Computed values

* CrO4Sn (space group Cmmm, no. 65): PBEsol+DMFT highest long-lived on-site d-electron moment in the paramagnetic (PM) phase 2.006 μB, maximum short-time (τ = 0) d-shell moment 2.348 μB
* Cl6HgMgZn (space group Cm, no. 8): r2SCAN+rVV10 (remark: doubtful: it includes the strain energy of another functional's geometry) E_form -1.44 eV/atom
* α′-CoFe: r2SCAN meta-GGA volume per atom 11.4 Å³/atom [measured: volume = 11.66 Å³/atom (diffraction)]
* Ba3SrTa2S9 (space group P-3m1): r2SCAN meta-GGA (remark: without LO-TO splitting) highest phonon wavenumber at q = 0 (without LO–TO splitting) 456 1/cm
* B2CdO6Si (space group R-3, no. 148): LDA+U directionally averaged hole effective mass (harmonic mean) 1.665 m_e
* SnPb5SiC (space group I-4): HSE06 hybrid DFT calculated band gap Eg 0.00 eV
* Al4BaRhSi2 (space group P4/mmm, no. 123): PET-OMat-S (machine-learned potential) softest optical mode frequency at q = 0 (negative if unstable) 70.63 1/cm
* BiLiS2 (space group R-3m, no. 166), (0001)-plane biaxial strain: +1.5%: GW (G0W0@PBE) calculated band gap Eg 1.89 eV
* Al5CuY (space group P4/mmm, no. 123): DFT-LDA (remark: doubtful: it includes the strain energy of another functional's geometry) E_form -0.31 eV/atom
* In6N2P2SbAs (space group P1): HSE12s calculated band gap Eg 0.00 eV
* Ba2Cl2SiSr (space group Immm, no. 71): MS0 calculated band gap Eg 0.27 eV
* PdPt3Te4 (space group C2/m, no. 12): r2SCAN meta-GGA compression modulus 122 GPa
* AuLaO2 (space group R-3m, no. 166), (0001)-plane biaxial strain: +1%: MACE-MPA-0 (machine-learned potential) (remark: without LO-TO splitting) highest phonon wavenumber at q = 0 (without LO–TO splitting) 587 1/cm
* ordered Sn0.4Si0.1Ge0.5 (space group R3m, no. 160), external pressure of 0.5 GPa: DFT (PBEsol) softest optical mode frequency at q = 0 (negative if unstable) 28.09 1/cm
* Be2Cd3STe4 (space group Imm2, no. 44): HSE12s compression modulus 50 GPa
* Co2NbZn (space group Fm-3m, no. 225), (001)-plane biaxial strain: +1.2%: PET-OMat-S (machine-learned potential) volume per atom 13.1 Å³/atom